{"formula": "rock-salt TbAs", "case": "-2.25% (001) biaxial strain", "xc": "DFT-PBE", "density of states at the Fermi energy [states/eV per atom]": 0.457, "mean Fermi speed [10⁵ m/s]": 1.668, "spin polarization ratio near the Fermi energy [%]": -71.72, "highest spin moment of any atom [μB]": 5.896, "measured": "unstrained TbAs (Fm-3m): ordered moment = 7.7 μB (powder, for Tb, neutron diffraction)"}
{"formula": "monoclinic W₄S₅Se₃", "sg": "No. 6", "xc": "GW (G0W0@PBE)", "calculated band gap [eV]": 1.33}
{"formula": "orthorhombic InGaAlAs₃", "sg": "No. 44", "xc": "PW91", "formation energy [eV per atom]": -0.36}
{"formula": "rhombohedral InGaSbP", "sg": "No. 160", "xc": "DFT-PBEsol", "remark": "doubtful", "formation energy [eV per atom]": -0.08}
{"formula": "LiRh2As", "sg": "Fm-3m", "case": "at 12 GPa", "xc": "optB88-vdW", "lowest optical phonon frequency at Γ (imaginary shown as negative) [cm^-1]": 183.7}
{"formula": "orthorhombic TaWRu", "sg": "No. 38", "xc": "MACE-MPA-0 (machine-learned potential)", "remark": "without LO-TO splitting", "top zone-centre optical mode [cm^-1]": 174}
{"formula": "zinc-blende CdTe", "sg": "No. 216", "xc": "DFT (LDA)", "νH": 0.351, "isotropic aggregate VP [km s⁻¹]": 3.317, "vt (polycrystal) [km s⁻¹]": 1.591, "θD from elastic constants [K]": 166.2, "measured": "Poisson's ratio = 0.4, longitudinal speed of sound = 3.4 km/s (zincblende, 300 K), transverse speed of sound = 1.7 km/s (zincblende, 300 K), Debye temperature = 161 K (calorimetric, low-temperature heat capacity)"}
{"formula": "tetragonal PtAg₂Ir₃", "sg": "No. 99", "xc": "PET-OMat-S (machine-learned potential)", "formation energy [eV per atom]": 0.07}
{"formula": "orthorhombic MnFe₂Pt₂Co₇", "sg": "No. 25", "case": "+1.5% shear deformation between [100] and [010]", "xc": "DFT-PBE", "average nearest-neighbor distance ⟨dNN⟩ [Å]": 2.509, "distance from platinum to the closest atom in its first coordination shell [Å]": 2.586, "longest Pt–neighbour distance in the first coordination sphere [Å]": 2.773}
{"formula": "tetragonal TiTaNbCo₉", "sg": "No. 99", "case": "-2% (001) biaxial strain", "xc": "PET-OMat-S (machine-learned potential)", "average volume per atom [Å³ per atom]": 11.6}
{"formula": "HfMo5CN5", "sg": "P3m1", "case": "-4.5% biaxial strain in the (11-20) plane", "xc": "PET-OMAD-S (machine-learned potential)", "energy difference ΔE with respect to the unstrained lattice [meV atom⁻¹]": 83.24, "mean in-plane stress (negative in compression) [GPa]": -30.16}
{"formula": "tetragonal TaNbCN", "sg": "No. 123", "xc": "DFT-PBEsol", "density of states within about 0.2 eV of the Fermi energy [states/eV per atom]": 0.387, "mean Fermi speed [10⁵ m/s]": 8.744}
{"formula": "WO3", "sg": "Pm-3m", "case": "-2% uniaxial strain along [110]", "xc": "vdW-DF-C09", "remark": "doubtful", "CBM effective mass [m_0]": 0.22, "measured": "unstrained WO3 (P21/c): electron mass = 0.9 m_e (298 K, approximate value)"}
{"formula": "Ba2SnTiO6", "sg": "Pmm2", "case": "on the lattice of Sr2SnTiO6", "xc": "HSEsol", "calculated band gap [eV]": 3.77}
{"formula": "1T-TiSe₂", "case": "at p = 6 GPa", "xc": "rev-vdW-DF2", "remark": "without LO-TO splitting", "top zone-centre optical mode [cm^-1]": 332}
{"formula": "inverse spinel Mg₂SnO₄", "sg": "No. 74", "case": "+4.5% shear deformation between [010] and [001]", "xc": "PBE+D3", "remark": "doubtful", "hole conductivity effective mass (directional harmonic mean) [m_0]": 2.362}
{"formula": "rhombohedral MgCdScGa₃O₈", "sg": "No. 160", "xc": "DFT-PBEsol", "formation energy [eV per atom]": -2.23}
{"formula": "HgVSe₂S", "case": "2D sheet, same cell size and shape as HgPSe₂S", "xc": "DFT-r2SCAN", "remark": "doubtful", "hole conductivity effective mass (directional harmonic mean) [m_0]": 5.360}
{"formula": "monoclinic Sc₃Ga₂AlN₆", "sg": "No. 8", "xc": "SevenNet-l3i5+D3(BJ) (machine-learned potential)", "average volume per atom [Å³ per atom]": 10.3}
{"formula": "trigonal Ga₄TeSe₂S", "sg": "No. 156", "case": "ordered P3m1 structure with 12% unlike-atom pairs", "xc": "PBE+D4", "remark": "doubtful: it includes the strain energy of another functional's geometry", "formation energy [eV per atom]": -0.49}
{"formula": "FeCoPdNi", "sg": "Pmmm", "case": "+3% biaxial strain in the (100) plane", "xc": "DFT-r2SCAN", "net magnetic moment μ [Bohr magnetons per atom]": 1.47, "measured": "unstrained Fe0.25Co0.25Ni0.25Pd0.25 (alloy, Fm-3m): saturation moment per atom = 1.458 μB (50 K, isothermal magnetization curve)"}
{"formula": "monoclinic PdNi₃", "sg": "No. 12", "case": "uniaxially strained by +0.8% along [001]", "xc": "DFT-PBE", "density of states within about 0.2 eV of the Fermi energy [states/eV per atom]": 1.671, "spin polarization ratio near the Fermi energy [%]": -78.78, "highest spin moment of any atom [μB]": 0.734, "energy difference ΔE with respect to the unstrained lattice [meV atom⁻¹]": 0.289, "uniaxial stress (tension positive) [GPa]": 1.008}
{"formula": "hexagonal CrVTe₄", "sg": "No. 187", "xc": "rev-vdW-DF2", "average volume per atom [Å³ per atom]": 24.3}
{"formula": "cubic antiperovskite Ca₃PbO", "xc": "optB88-vdW", "bulk modulus K [GPa]": 57}